First-principles data

Formula  Symmetry  Functional  Remark  Cell volume per atom [Å^3/atom]  experiment
LaYCd6  P4/mmm  vdW-DF2  -  26  -
ZrTiNb₂Ge₂  Fmm2, orthorhombic  r²SCAN  -  18  -
SnSi₃  Cm, monoclinic  r²SCAN  -  25  -
Zn₆SiGe₂O₁₂  P1, triclinic  MACE-MPA-0 (machine-learned potential)  -  14  -
TaVB4  P6/mmm  PET-OMat-S (machine-learned potential)  -  9  -
AlGaTe5  I-4  HSE06  -  33  -
GdPd₂SiGe  Cmcm, orthorhombic  SevenNet-0 (machine-learned potential)  -  18  -
BaLaAs  Fmmm  PBEsol  doubtful: it relaxed to a cell whose proportions differ from the given one's by over 8%  32  -
Fe₄PtPd₂Ni₃  P4mm, tetragonal  r²SCAN  -  13  -
Cs2AgCuBrCl5  Fmm2  r²SCAN  -  28  -
GaSb  P4₂/mnm, tetragonal  SevenNet-0 (machine-learned potential)  -  32  -
Sr4FePtO8  Cmmm  CHGNet 0.3.0 (machine-learned potential)  -  14  -
NbNi₂Zn₃  P4/mmm, tetragonal  r²SCAN  -  13  -
SrPb2O2BrCl  P-1  rev-vdW-DF2  -  25  -
Mg₃TiCo₂Rh₂  P4̄m2, tetragonal  r²SCAN  -  14  -
Nb4Au  C2/m  PBEsol  -  17  -
CdSnPAs  I2₁2₁2₁, orthorhombic  HSE06  -  27  -
Ti₂TaRu₆Al₃  P3̄m1, trigonal  PBEsol  -  14  -
BaPdAs  P6̄m2, hexagonal  rev-vdW-DF2  -  27  -
Fe₄Co₃PtNi₂  P4mm, tetragonal  MACE-MPA-0 (machine-learned potential)  -  12  -
HfNiGe₂  Pmn2₁, orthorhombic  PET-OMAD-S (machine-learned potential)  -  16  -
CsRb₃Au₄O₄  Imm2, orthorhombic  MACE-MPA-0 (machine-learned potential)  -  26  -
Cu₄SnSiS₆  Cm, monoclinic  PET-OMat-S (machine-learned potential)  -  19  -
La₂S₃  R3̄c, rhombohedral  WC  -  29  La2S3 (Pnma): volume 25.78 Å³/atom (diffraction)
rock-salt SrS  Fm-3m  PBEsol  -  27  volume 27.14 Å³/atom (diffraction)
CdBr₂  P6₃mc, hexagonal  rVV10  -  29  -
MnCu₂In  Fm3̄m, cubic  PET-OMat-S (machine-learned potential)  -  15  volume 15.02 Å³/atom (diffraction)
Nb₄Co₃Ir  Pm, monoclinic  PBEsol  doubtful: it relaxed to a cell whose proportions differ from the given one's by over 8%  14  -
NbAu₄  I4/mmm, tetragonal  PET-OMat-S (machine-learned potential)  -  18  -
Mg₈Ga₂SnPb  I4/mmm, tetragonal  PBEsol  -  24  -
EuHBr  P4/nmm, tetragonal  SevenNet-0 (machine-learned potential)  -  21  -
Co₂Cu₂Al  I4/mmm, tetragonal  LDA  -  11  -